{"compound": "LuYSi2O7", "space_group": "C2, no. 5", "system": "under biaxial strain of -1.5% in the (001) plane", "method": "r²SCAN", "calculated electronic band gap [eV]": 5.54}
{"compound": "zinc-blende gallium antimonide", "method": "LDA", "G_VRH [GPa]": 32.82, "Young's modulus (Voigt–Reuss–Hill average) [GPa]": 82.06, "elastic stiffness constant C11 [GPa]": 85.31, "elastic stiffness constant C12 [GPa]": 39.50, "elastic stiffness constant C44 [GPa]": 41.75, "Poisson's ratio (Voigt–Reuss–Hill average)": 0.250, "experiment": "shear modulus = 34.2 GPa (isotropic average of measured elastic constants), Young's modulus = 85 GPa (polycrystal, 298 K), C11 = 88.5 GPa (single crystal, 298 K, adiabatic), C12 = 41.43 GPa (zinc blende), C44 = 43.2 GPa (300 K), Poisson's ratio = 0.248 (isotropic average of measured elastic constants)"}
{"compound": "AgIrMoW", "space_group": "Pmm2, no. 25", "system": "uniaxially strained by -1.6% along [100]", "method": "PET-OMat-S (machine-learned potential)", "cell volume per atom [Å3/atom]": 15.5}
{"compound": "ScZnTlC2", "space_group": "P-4m2", "system": "at 10 GPa", "method": "GGA-PBE", "remark": "doubtful", "DOS within ~0.2 eV of EF [states/eV per atom]": 0.119}
{"compound": "Bi3Sb2Te5", "space_group": "R-3m, no. 166", "method": "GGA-PBEsol", "formation enthalpy [eV/atom]": -0.05}
{"compound": "ZrCl4", "space_group": "P2/c", "system": "at 1.5 GPa", "method": "r²SCAN+D3(BJ)", "d_max from Zr to its first coordination shell [Å]": 2.655, "ΔV/V [%]": -7.947}
{"compound": "ZnHgS2", "space_group": "P3m1, no. 156", "method": "PBEsol+U", "calculated electronic band gap [eV]": 0.25}
{"compound": "Y6InAlN8", "space_group": "C2/m", "method": "PET-MAD-S 1.6 (machine-learned potential)", "lowest zone-center optical phonon frequency (negative if imaginary) [1/cm]": -126.2}
{"compound": "GaInSe2", "space_group": "P-6m2, no. 187", "method": "PBE+D3", "formation enthalpy [eV/atom]": -0.57}
{"compound": "Ba2PCl", "space_group": "R-3m, no. 166", "system": "under biaxial strain of -1.5% in the (10-10) plane", "method": "GGA-PBEsol", "E_strain [meV per atom]": 2.852, "average in-plane stress (tensile positive) [GPa]": -0.861}
{"compound": "TiAl (titanium aluminide)", "space_group": "P-6m2, no. 187", "system": "under biaxial strain of +3% in the (0001) plane", "method": "PET-OMat-S (machine-learned potential)", "cell volume per atom [Å3/atom]": 17.3}
{"compound": "NiAg3", "space_group": "Pm-3m", "method": "PET-OMat-S (machine-learned potential)", "cell volume per atom [Å3/atom]": 16.0}